WMoS₂Se₂ [P-6m2], biaxial ε∥ = -1%, (0001) plane by PBE+D3(BJ) => softest optical mode frequency at q = 0 (negative if unstable) 30.76 cm⁻¹, orientationally averaged electronic relative permittivity εr,∞ 13.04
Ga2AlN3 [P63mc] by WC => computed band gap Eg 2.57 eV [measured: Ga2AlN3 (alloy, P63mc): band gap 4.09 eV (film, photoluminescence peak)]
TaCoAl₁₀ [R-3] by PBEsol => D_calc 4.639 g cm⁻³, average nearest-neighbor distance ⟨dNN⟩ 2.677 angstrom, unit-cell edge length a 4.914 angstrom, lattice parameter c 26.17 angstrom, average distance from the Ta site to its 12 nearest neighbors 2.804 angstrom
Ga₄Te₂SeS [P3m1] by HSE06@PBE => computed minimum direct band gap 0.634 eV
TiMoN2 [P-3m1], on the lattice of ZrMoN2 by r2SCAN+rVV10 => near-Fermi-level density of states (DOS, window half-width ≈ 0.2 eV) 0.383 states/eV per atom, average electron speed at the Fermi level 3.059 10⁵ m/s
monoclinic Bi₂Pd, initialized in the P-1 phase by PBE (remark: doubtful: it includes the strain energy of another functional's geometry) => energy relative to the C2/m phase -0.01 meV atom⁻¹
MnFePtNi5 [P4/mmm] by optB88-vdW => net spin moment 1.21 μ_B/atom
Ge₂Y₂Te₅ [P-3m1], biaxial ε∥ = +1.5%, (0001) plane by HSE06@PBE => computed minimum direct band gap 1.304 eV
Cu₂AgSn [Fm-3m], shear strain of +1.5% between the [110] and [001] directions by r2SCAN => near-Fermi-level density of states (DOS, window half-width ≈ 0.2 eV) 0.207 states/eV per atom, average electron speed at the Fermi level 13.02 10⁵ m/s, elastic strain energy 0.615 meV atom⁻¹, stress in shear 0.874 GPa
6H-SiC [P6₃mc] by SevenNet-l3i5 (machine-learned potential) => formation enthalpy -0.27 eV per atom [measured: formation enthalpy -65.2 kJ/mol (6H, 298 K)]
SnSi₇C₈ [Pm] by LDA => volume 10.7 A^3/atom
VW₄N₅ [P-6m2], biaxial ε∥ = -2.25%, (0001) plane by PET-OMAD-S (machine-learned potential) => elastic strain energy 18.46 meV atom⁻¹, avg. in-plane stress (+ = tension) -14.00 GPa
In₄P₂AsSb [P-4m2], biaxial ε∥ = -0.75%, (001) plane by PBEsol (remark: without LO-TO splitting) => maximum zone-center phonon frequency (no LO-TO splitting) 306 cm⁻¹
In₂GaAs₃ [Imm2], biaxial ε∥ = -1%, (001) plane by SevenNet-l3i5 (machine-learned potential) => elastic strain energy 1.322 meV atom⁻¹, avg. in-plane stress (+ = tension) -0.771 GPa
Sn₂GeSiO₈ [Cmmm] by rigid-ion Morse (force field) => bulk modulus B0 254 GPa
PdAu3Sn2 [C2/m] by PET-MAD-S 1.6 (machine-learned potential) => bulk modulus B0 87 GPa
Rb₂MgZnF₆ [P4/mmm] by PET-MAD-S 1.6+D3(BJ) (machine-learned potential) (remark: without LO-TO splitting) => maximum zone-center phonon frequency (no LO-TO splitting) 433 cm⁻¹
CsCl-type SnSb [Pm-3m] by rSCAN => computed band gap Eg 0.00 eV [measured: SnSb (phase not stated): band gap 0 eV (a metal, no gap)]
HfSnSSe3 [P3m1], +2% biaxial strain in the (0001) plane by r2SCAN+D3(BJ) => harmonic mean of the directional hole effective masses 0.648 m₀, elastic strain energy 8.677 meV atom⁻¹, avg. in-plane stress (+ = tension) 2.757 GPa
L10 CoPd, biaxial ε∥ = +2%, (001) plane by PBEsol => lattice strain Δd/d0 of the (001) planes -2.253 %
NbTaC₂ [P-6m2] by PET-OMat-S (machine-learned potential) => volume 13.3 A^3/atom
MgCd2BeTe4 [Cm] by PBE => volume 32.1 A^3/atom
Ba₃BPO₃ [P6₃/mmc], biaxial ε∥ = +1%, (0001) plane by r2SCAN => volume 22.7 A^3/atom [measured: unstrained Ba3BPO3 (P63/mmc): volume 22.13 Å³/atom (diffraction)]
Mg₄SeTe₃ [P4mm] by rev-vdW-DF2 => computed minimum direct band gap 1.769 eV